{"compound": "Cs2PoF6", "space_group": "P-3m1, No. 164", "method": "r2SCAN meta-GGA", "maximum zone-center phonon frequency without the nonanalytic correction [cm-1]": 509, "position of the strongest Raman peak between 120 and 400 cm⁻¹ [cm-1]": 177, "scattering efficiency S of the strongest band at Raman shifts from 120 to 400 cm⁻¹ [10⁻⁹ per cm and steradian]": 39.3, "total Raman dS/dΩ (non-LO modes, 120–400 cm⁻¹) [10⁻⁹ per cm and steradian]": 52.0, "area of the most intense Raman band in the 120–400 cm⁻¹ range as a percentage of the full-spectrum area [%]": 18}
{"compound": "Mg(IO3)2 (magnesium iodate)", "space_group": "P3, No. 143", "method": "r2SCAN+rVV10", "maximum zone-center phonon frequency without the nonanalytic correction [cm-1]": 825, "position of the strongest Raman peak between 700 and 1400 cm⁻¹ [cm-1]": 774, "scattering efficiency S of the strongest band at Raman shifts from 700 to 1400 cm⁻¹ [10⁻⁹ per cm and steradian]": 688.1, "total Raman dS/dΩ (non-LO modes, 700–1400 cm⁻¹) [10⁻⁹ per cm and steradian]": 1314.3, "area of the most intense Raman band in the 700–1400 cm⁻¹ range as a percentage of the full-spectrum area [%]": 25}
{"compound": "Li3VO4 (lithium orthovanadate)", "space_group": "Pmn21, No. 31", "method": "r2SCAN+rVV10", "maximum zone-center phonon frequency without the nonanalytic correction [cm-1]": 855, "position of the strongest Raman peak between 120 and 400 cm⁻¹ [cm-1]": 377, "scattering efficiency S of the strongest band at Raman shifts from 120 to 400 cm⁻¹ [10⁻⁹ per cm and steradian]": 21.5, "total Raman dS/dΩ (non-LO modes, 120–400 cm⁻¹) [10⁻⁹ per cm and steradian]": 101.0, "area of the most intense Raman band in the 120–400 cm⁻¹ range as a percentage of the full-spectrum area [%]": 6, "lab value": "highest zone-centre phonon 884 cm⁻¹ (powder, infrared absorption)"}
{"compound": "Pb2(BO3)I", "space_group": "P321, No. 150", "method": "r2SCAN+rVV10", "maximum zone-center phonon frequency without the nonanalytic correction [cm-1]": 1216, "position of the strongest Raman peak between 120 and 400 cm⁻¹ [cm-1]": 133, "scattering efficiency S of the strongest band at Raman shifts from 120 to 400 cm⁻¹ [10⁻⁹ per cm and steradian]": 278.2, "total Raman dS/dΩ (non-LO modes, 120–400 cm⁻¹) [10⁻⁹ per cm and steradian]": 307.8, "area of the most intense Raman band in the 120–400 cm⁻¹ range as a percentage of the full-spectrum area [%]": 25}
{"compound": "CsIO3 (cesium iodate)", "space_group": "R3m, No. 160", "method": "r2SCAN+rVV10", "maximum zone-center phonon frequency without the nonanalytic correction [cm-1]": 761, "scattering efficiency S of the strongest band at Raman shifts from 120 to 400 cm⁻¹ [10⁻⁹ per cm and steradian]": 59.7, "total Raman dS/dΩ (non-LO modes, 120–400 cm⁻¹) [10⁻⁹ per cm and steradian]": 125.7, "area of the most intense Raman band in the 120–400 cm⁻¹ range as a percentage of the full-spectrum area [%]": 3}
{"compound": "ordered Cs0.5Rb0.5N3", "space_group": "R-3m, No. 166", "method": "r2SCAN meta-GGA", "maximum zone-center phonon frequency without the nonanalytic correction [cm-1]": 2201, "position of the strongest Raman peak between 120 and 400 cm⁻¹ [cm-1]": 127, "scattering efficiency S of the strongest band at Raman shifts from 120 to 400 cm⁻¹ [10⁻⁹ per cm and steradian]": 0.5, "total Raman dS/dΩ (non-LO modes, 120–400 cm⁻¹) [10⁻⁹ per cm and steradian]": 0.5, "area of the most intense Raman band in the 120–400 cm⁻¹ range as a percentage of the full-spectrum area [%]": 0.0}
{"compound": "Tl2SnF6", "space_group": "P-3m1, No. 164", "method": "r2SCAN+rVV10", "maximum zone-center phonon frequency without the nonanalytic correction [cm-1]": 558, "position of the strongest Raman peak between 120 and 400 cm⁻¹ [cm-1]": 214, "scattering efficiency S of the strongest band at Raman shifts from 120 to 400 cm⁻¹ [10⁻⁹ per cm and steradian]": 24.6, "total Raman dS/dΩ (non-LO modes, 120–400 cm⁻¹) [10⁻⁹ per cm and steradian]": 27.0, "contribution of the strongest Raman mode between 120 and 400 cm⁻¹ to the total peak area above 50 cm⁻¹ (without longitudinal optical modes) [%]": 12}
{"compound": "V2H", "space_group": "I41/amd", "method": "r2SCAN meta-GGA", "maximum zone-center phonon frequency without the nonanalytic correction [cm-1]": 1916, "min. optical phonon freq. [cm-1]": 208, "in-phase vibration frequency of H and its periodic replicas [cm-1]": 1140}
{"compound": "BaAuPb2Bi", "space_group": "I4mm, No. 107", "method": "r2SCAN meta-GGA", "maximum zone-center phonon frequency without the nonanalytic correction [cm-1]": 113, "min. optical phonon freq. [cm-1]": 16, "in-phase vibration frequency of Ba and its periodic replicas [cm-1]": 57}
{"compound": "K3TeO4F", "space_group": "P-43m, No. 215", "method": "r2SCAN meta-GGA", "maximum zone-center phonon frequency without the nonanalytic correction [cm-1]": 805, "position of the strongest Raman peak between 120 and 400 cm⁻¹ [cm-1]": 308, "scattering efficiency S of the strongest band at Raman shifts from 120 to 400 cm⁻¹ [10⁻⁹ per cm and steradian]": 45.0, "total Raman dS/dΩ (non-LO modes, 120–400 cm⁻¹) [10⁻⁹ per cm and steradian]": 80.8, "area of the most intense Raman band in the 120–400 cm⁻¹ range as a percentage of the full-spectrum area [%]": 17}
{"compound": "HgCl2·H2O", "space_group": "P21", "method": "r2SCAN+rVV10", "maximum zone-center phonon frequency without the nonanalytic correction [cm-1]": 3697, "position of the strongest Raman peak between 120 and 400 cm⁻¹ [cm-1]": 315, "scattering efficiency S of the strongest band at Raman shifts from 120 to 400 cm⁻¹ [10⁻⁹ per cm and steradian]": 559.3, "total Raman dS/dΩ (non-LO modes, 120–400 cm⁻¹) [10⁻⁹ per cm and steradian]": 732.3, "area of the most intense Raman band in the 120–400 cm⁻¹ range as a percentage of the full-spectrum area [%]": 31}
{"compound": "KOCN (potassium cyanate)", "space_group": "Pbcm, No. 57", "method": "r2SCAN meta-GGA", "maximum zone-center phonon frequency without the nonanalytic correction [cm-1]": 2224, "position of the strongest Raman peak between 700 and 1400 cm⁻¹ [cm-1]": 1271, "scattering efficiency S of the strongest band at Raman shifts from 700 to 1400 cm⁻¹ [10⁻⁹ per cm and steradian]": 40.6, "total Raman dS/dΩ (non-LO modes, 700–1400 cm⁻¹) [10⁻⁹ per cm and steradian]": 48.7, "area of the most intense Raman band in the 700–1400 cm⁻¹ range as a percentage of the full-spectrum area [%]": 11}
{"compound": "Li2CuSi2", "space_group": "I41/amd, No. 141", "method": "r2SCAN meta-GGA", "maximum zone-center phonon frequency without the nonanalytic correction [cm-1]": 479, "min. optical phonon freq. [cm-1]": 132, "rms vibrational wavenumber [cm-1]": 308}
{"compound": "TiVH4", "space_group": "P4/mmm, No. 123", "method": "r2SCAN meta-GGA", "maximum zone-center phonon frequency without the nonanalytic correction [cm-1]": 1348, "min. optical phonon freq. [cm-1]": 224, "in-phase vibration frequency of H and its periodic replicas [cm-1]": 1235}
{"compound": "Lu7Y2Pd6Cu", "space_group": "C2/m", "method": "r2SCAN meta-GGA", "maximum zone-center phonon frequency without the nonanalytic correction [cm-1]": 167, "min. optical phonon freq. [cm-1]": 19, "in-phase vibration frequency of Y and its periodic replicas [cm-1]": 120}
{"compound": "TlSnBr2F", "space_group": "Imm2, No. 44", "method": "r2SCAN+rVV10", "maximum zone-center phonon frequency without the nonanalytic correction [cm-1]": 200, "position of the strongest Raman peak between 120 and 400 cm⁻¹ [cm-1]": 161, "scattering efficiency S of the strongest band at Raman shifts from 120 to 400 cm⁻¹ [10⁻⁹ per cm and steradian]": 854.3, "total Raman dS/dΩ (non-LO modes, 120–400 cm⁻¹) [10⁻⁹ per cm and steradian]": 1043.2, "area of the most intense Raman band in the 120–400 cm⁻¹ range as a percentage of the full-spectrum area [%]": 33}
{"compound": "rocksalt thorium monocarbide", "space_group": "Fm-3m, No. 225", "method": "r2SCAN meta-GGA", "maximum zone-center phonon frequency without the nonanalytic correction [cm-1]": 121, "min. optical phonon freq. [cm-1]": 121, "rms vibrational wavenumber [cm-1]": 85}
{"compound": "fluorite-type thulium dihydride", "method": "r2SCAN meta-GGA", "maximum zone-center phonon frequency without the nonanalytic correction [cm-1]": 1197, "min. optical phonon freq. [cm-1]": 954, "in-phase vibration frequency of H and its periodic replicas [cm-1]": 1080}
{"compound": "PbZrO3", "space_group": "R-3", "method": "r2SCAN meta-GGA", "maximum zone-center phonon frequency without the nonanalytic correction [cm-1]": 654, "position of the strongest Raman peak between 120 and 400 cm⁻¹ [cm-1]": 304, "scattering efficiency S of the strongest band at Raman shifts from 120 to 400 cm⁻¹ [10⁻⁹ per cm and steradian]": 175.3, "total Raman dS/dΩ (non-LO modes, 120–400 cm⁻¹) [10⁻⁹ per cm and steradian]": 249.5, "area of the most intense Raman band in the 120–400 cm⁻¹ range as a percentage of the full-spectrum area [%]": 12}
{"compound": "brannerite-type thorium titanate", "method": "r2SCAN+rVV10", "maximum zone-center phonon frequency without the nonanalytic correction [cm-1]": 769, "position of the strongest Raman peak between 120 and 400 cm⁻¹ [cm-1]": 121, "scattering efficiency S of the strongest band at Raman shifts from 120 to 400 cm⁻¹ [10⁻⁹ per cm and steradian]": 976.3, "total Raman dS/dΩ (non-LO modes, 120–400 cm⁻¹) [10⁻⁹ per cm and steradian]": 2253.2, "area of the most intense Raman band in the 120–400 cm⁻¹ range as a percentage of the full-spectrum area [%]": 28, "lab value": "highest zone-centre phonon 765 cm⁻¹ (brannerite (monoclinic), ceramic, Raman spectroscopy)"}
{"compound": "LaN2", "space_group": "C2/c, No. 15", "method": "r2SCAN meta-GGA", "maximum zone-center phonon frequency without the nonanalytic correction [cm-1]": 1330, "min. optical phonon freq. [cm-1]": 100, "rms vibrational wavenumber [cm-1]": 490}
{"compound": "TeOF2", "space_group": "P41, No. 76", "method": "r2SCAN meta-GGA", "maximum zone-center phonon frequency without the nonanalytic correction [cm-1]": 822, "position of the strongest Raman peak between 120 and 400 cm⁻¹ [cm-1]": 372, "scattering efficiency S of the strongest band at Raman shifts from 120 to 400 cm⁻¹ [10⁻⁹ per cm and steradian]": 52.9, "total Raman dS/dΩ (non-LO modes, 120–400 cm⁻¹) [10⁻⁹ per cm and steradian]": 357.9, "area of the most intense Raman band in the 120–400 cm⁻¹ range as a percentage of the full-spectrum area [%]": 4}
{"compound": "RbK2AsO4", "space_group": "I-42m, No. 121", "method": "r2SCAN meta-GGA", "maximum zone-center phonon frequency without the nonanalytic correction [cm-1]": 790, "position of the strongest Raman peak between 700 and 1400 cm⁻¹ [cm-1]": 790, "scattering efficiency S of the strongest band at Raman shifts from 700 to 1400 cm⁻¹ [10⁻⁹ per cm and steradian]": 72.2, "total Raman dS/dΩ (non-LO modes, 700–1400 cm⁻¹) [10⁻⁹ per cm and steradian]": 88.7, "area of the most intense Raman band in the 700–1400 cm⁻¹ range as a percentage of the full-spectrum area [%]": 58}
{"compound": "delafossite CuCoO2", "space_group": "R-3m, No. 166", "method": "r2SCAN+U", "maximum zone-center phonon frequency without the nonanalytic correction [cm-1]": 741, "ν (strongest IR line) [cm-1]": 618, "relative contribution of the strongest band to the total infrared intensity [%]": 83, "maximum IR mode intensity [km/mol per formula unit]": 1154, "ΣI_IR/V (all modes) [km/mol per Å³]": 35.53}